Computed values

Calculations on a 2D sheet of gamma-GaSe [No. 160] (2 layers thick) with HSE06@PBE yield a computed energy band gap of 2.2 eV. Experiment gives GaSe (R3m) a band gap of 2.3 eV (film, doped, 3 layers, 77 K, Scanning tunnelling spectroscopy). With HSE06@PBE, we obtain for a sheet of ZrSSe [P3m1] (5 layers) (remark: doubtful: the k-mesh, or the interpolation on it, may be too coarse) a computed energy band gap of 1.2 eV. As measured, bulk ZrSSe (alloy, P-3m1) has a band gap of 1.32 eV (optical absorption). With PET-OMat-S (machine-learned potential), we obtain for V substituting for Nb in Ta2NbSi6 [C222] (1 in 4) a substitution energy E_sub of 0.4 eV. With DFT-PBE, we obtain for the (010) surface of CoCuGeSi [Pmn21] (16.9 Å film) a mean nearest-neighbour (NN) spacing of 2.338 Å, a slab thickness between the outermost nuclei of 16.18 Å and a shortest nearest-neighbor distance of 2.254 Å. With DFT-PBEsol, we obtain for a neutral S vacancy in a sheet of SnS2 (36-atom cell) a computed largest Eg near the Fermi energy of 0.667 eV and a computed electronic gap between occupied and empty levels of 0.667 eV. Calculations on AlGa₅PN₂As₃ [No. 6] with DFT-PBEsol yield a computed energy band gap of 0.0 eV. With DFT-PBE, we obtain for a thin film exposing the (110) face of Y₂Si₂O₇ (≈11 Å thick, O → Se substitution at the outermost O sites) an E_vac − E_VBM of 6.4 eV. Calculations on the neutral point defect Te_Se (site 2 of 2) in Ge₄SSe₂Te [No. 6] (supercell size: 32 atoms) with rev-vdW-DF2 yield a computed largest Eg near the Fermi energy of 0.622 eV and a computed electronic gap between occupied and empty levels of 0.622 eV.